Simulation summary

DFT (PBEsol) gives SnNi3 (No. 139) a volume of 12.4 Å³/atom. Experimentally, SnNi3 (Fm-3m) has a volume of 13.37 Å³/atom (diffraction). r2SCAN meta-GGA gives TaMoN (No. 129) a resistivity times mean free path, ρλ (along c) of 23.72 10⁻¹⁶ Ω m². r2SCAN meta-GGA gives GaInZn2Ti2 (No. 187) a volume of 16.3 Å³/atom. DFT-LDA predicts that RuCaBa2O6 (No. 87) (remark: not the ground state; doubtful: it includes the strain energy of another functional's geometry) has an energy of formation of -2.55 eV/atom.